Task: estimate the r²SCAN+rVV10 result for the (102) facet of tetragonal Be1 O2 Zn1 (I-42d, tetragonal).
Answer: γ_surf 1.53 J m-2

Q: What does r2SCAN give for BaZn2O3 (Cmc21)?
A: The incompressibility is 102 GPa.

Task: estimate the G0W0 with spin-orbit coupling result for monoclinic N3 Re1 Sr1 (C2/c, monoclinic).
Answer: calculated E_g 3.29 eV

Task: estimate the G0W0@r²SCAN (with r²SCAN's spin-orbit coupling added) result for orthorhombic Ca1 O6 Pb1 Ti2 (Pmc2₁, orthorhombic).
Answer: calculated lowest direct energy gap at the G0W0 level including spin–orbit interaction 3.96 eV and calculated E_g,dir − E_g (G0W0+SOC) 0.17 eV

Q: What does r2SCAN give for SrAl2O4 (P21/c)?
A: The modulus of elasticity in shear is 47 GPa and the E-modulus is 121 GPa.

Q: What does r2SCAN give for the (001) surface of CuPtSbS3 (P212121)?
A: The γ_surf is 0.32 J m-2.

Task: estimate the r²SCAN+rVV10 result for tetragonal In1 Rh1 Sc2 (P4/mmm, tetragonal).
Answer: density ρ 6.60 g/cm³, formation energy with respect to competing phases 31 meV atom⁻¹, cohesion energy 5.01 eV/atom and N(E_F) 0.62 per eV per atom

Q: What does r2SCAN give for rhombohedral ordered Sr₀.₈Ca₀.₂O (R-3m, rhombohedral) (temperature: 300)?
A: The maximum directional lattice thermal conductivity at 300 K from the Boltzmann transport equation with r2SCAN is 7.55 W/(m K), the mean κ_lat at 300 K with no phonon–isotope scattering (r2SCAN phonon BTE) is 7.32 W/(m K), the four-phonon contribution to the total scattering rate of heat-carrying phonons at 300 K (BTE, r2SCAN) is 8.1 %, the MFP below which phonons contribute 50% of κ_lat at 300 K (r²SCAN, BTE) is 45.0 nm, the BTE-calculated LTC along the a axis at 300 K using r2SCAN is 7.55 W/(m K) and the BTE-calculated b-direction phonon thermal conductivity κ_ph at 300 K in r2SCAN is 7.55 W/(m K).

Task: estimate the r²SCAN+U result for triclinic Li₄Fe(P₃O₉)₂·4H₂O (P-1, triclinic).
Answer: V/N 10.6 Å^3/atom

Q: What does r2SCAN give for rhombohedral Ag1 Dy1 O2 (R-3m, rhombohedral)?
A: The maximum directional lattice thermal conductivity at 300 K from the Boltzmann transport equation with r2SCAN is 13.08 W/(m K).

Task: estimate the r2SCAN result for Ti5Ga2C3 (R-3m).
Answer: incompressibility 163 GPa

Q: What does G0W0@PBEsol give for tetragonal Bi2 O5 Rb2 (P4/mmm, tetragonal) (start: PBEsol)?
A: The electron lifetime at 2 eV (G0W0 on PBEsol) is 2.9 fs, the electron inelastic mean free path at 2 eV (G0W0 on top of PBEsol) is 2.12 nm, the PBEsol+G0W0 quasiparticle lifetime of holes 2 eV below the Fermi level is 3.8 fs, the PBEsol+G₀W₀ inelastic mean free path (IMFP) of 2 eV holes is 0.4 nm and the electron inelastic mean free path at 5 eV (G0W0 on top of PBEsol) is 1.5 nm.

Task: estimate the the Bethe-Salpeter equation for an X-ray absorption spectrum (on r²SCAN's bands) result for huntite-type yttrium gallium borate (element: O, site: O2) (remark: at one of O's 3 sites).
Answer: BSE absorption cross-section at the first O K-edge peak 1.95 Mb

Task: estimate the phonons at Γ and the response to a field (r²SCAN+rVV10) result for tetragonal Al4 Ge1 Sb2 Te1 (I-42m, tetragonal).
Answer: ε_static as supplied to AMSET 11.9 and effective phonon energy for polar optical scattering 37 meV

Q: What does r2SCAN give for triclinic Ge2 Mn13 (P-1, triclinic)?
A: The density ρ is 6.43 g/cm³, the formation energy with respect to competing phases is 51 meV atom⁻¹, the cohesion energy is 3.35 eV/atom and the N(E_F) is 0.52 per eV per atom.

Task: estimate the r2SCAN result for MgAl2O4 (Imma).
Answer: r2SCAN phonon thermal conductivity κ_ph in the direction of best heat conduction at 300 K 47.92 W/(m K)

Q: What does DD-RSH-CAM with spin-orbit coupling give for monoclinic digallium triselenide?
A: The calculated E_g is 2.47 eV.
Experiment gives it a band gap of 1.98 eV (β, 300 K, electrical).

Q: What does r2SCAN give for the (010) surface of Tb(CN2)F (Cmcm) (remark: 4f levels left out)?
A: The ionization energy is 6.48 eV.

Q: What does r2SCAN give for trigonal Ca1 O6 Pt1 Te1 (P312, trigonal)?
A: The BTE-calculated LTC along the a axis at 300 K using r2SCAN is 18.90 W/(m K), the BTE-calculated b-direction phonon thermal conductivity κ_ph at 300 K in r2SCAN is 18.90 W/(m K), the c-axis lattice thermal conductivity at 300 K from the Boltzmann transport equation with r2SCAN is 5.35 W/(m K), the MFP below which phonons contribute 50% of κ_lat at 300 K (r²SCAN, BTE) is 46.7 nm, the mean κ_lat at 300 K with no phonon–isotope scattering (r2SCAN phonon BTE) is 14.62 W/(m K) and the four-phonon contribution to the total scattering rate of heat-carrying phonons at 300 K (BTE, r2SCAN) is 3.8 %.

Q: What does r²SCAN+U give for monoclinic Ba1 Cu1 F7 In1 (C2/c, monoclinic)?
A: The calculated E_g is 3.55 eV.

Task: estimate the r2SCAN result for the (10-10) facet of rhombohedral In2 Mg3 S6 (R3, rhombohedral).
Answer: γ_surf 0.58 J m-2

Q: What does Boltzmann equation in r²SCAN+rVV10 give for monoclinic Se2 Te1 Zn3 (Cc, monoclinic)?
A: The ratio of coherence conductivity κ_c to total lattice thermal conductivity κ_L at 300 K (BTE with the r2SCAN functional) is 1.73 %, the ratio of maximum to minimum directional lattice thermal conductivity at 300 K from the Boltzmann transport equation with the r2SCAN functional is 1.15, the r2SCAN BTE phonon thermal conductivity κ_ph in the direction of poorest heat conduction at 300 K is 10.34 W/(m K), the mean fractional phonon linewidth at T = 300 K from r²SCAN Boltzmann transport calculations is 1.02 % and the lattice thermal conductivity (κ_xx + κ_yy + κ_zz)/3 at 300 K (r2SCAN, BTE) is 11.22 W/(m K).

Q: What does r²SCAN+U give for monoclinic Al3 Cr3 Li4 O16 Sb2 (Cm, monoclinic)?
A: The magnetic moment per atom is 0.00 μB per atom.

Q: What does r²SCAN+U give for rhombohedral Mg1 Ni4 O8 (R3m, rhombohedral)?
A: The density ρ is 4.85 g/cm³ and the formation energy with respect to competing phases is 112 meV atom⁻¹.

Task: estimate the HSE06 result for monoclinic Ag1 Ga1 S3 Zn1 (Cm, monoclinic).
Answer: calculated minimum direct energy gap 1.98 eV

Q: What does r2SCAN give for hexagonal Au1 Ge1 Tm1 (P6₃mc, hexagonal)?
A: The density ρ is 12.07 g/cm³, the formation energy with respect to competing phases is -88 meV atom⁻¹ and the N(E_F) is 0.10 per eV per atom.

Q: What does r2SCAN give for monoclinic Mg1 Te4 Ti2 (C2/m, monoclinic)?
A: The maximum on-site magnetic moment is 0.91 μB, the net magnetization is 0.13 T, the modulus of the electron spin polarization P(E_F) is 100 % and the energetic preference for ferromagnetism over the lowest-lying alternative ordering is 6 meV per magnetic atom.

Q: What does r²SCAN+rVV10 give for SnTe (R3m)?
A: The modulus of elasticity in shear is 24 GPa and the E-modulus is 60 GPa.
Experimentally, SnTe (Fm-3m) has a shear modulus of 20.8 GPa (isotropic average of measured elastic constants) and a Young's modulus of 51.2 GPa (ultrasonic pulse echo).

Q: What does isotropic Eliashberg theory in r²SCAN give for Sc4CO (Imma)?
A: The isotropic Eliashberg T_c is 0.1 K.

Q: What does r²SCAN+U give for Na5Ca3Sb2O10 (P1)?
A: The modulus of elasticity in shear is 50 GPa and the E-modulus is 124 GPa.

Task: estimate the Meep, on r²SCAN+U with the gap of HSE06 result for triclinic Fe9 Ga7 O24 (P1, triclinic).
Answer: polarization extinction ratio (PER) of the wire grid at 193 nm 28.8 dB and transmission of the wire grid at 193 nm 31 %

Q: What does r2SCAN give for orthorhombic Ag2 Li1 Mg2 (Cmcm, orthorhombic)?
A: The calculated E_g is 0.00 eV.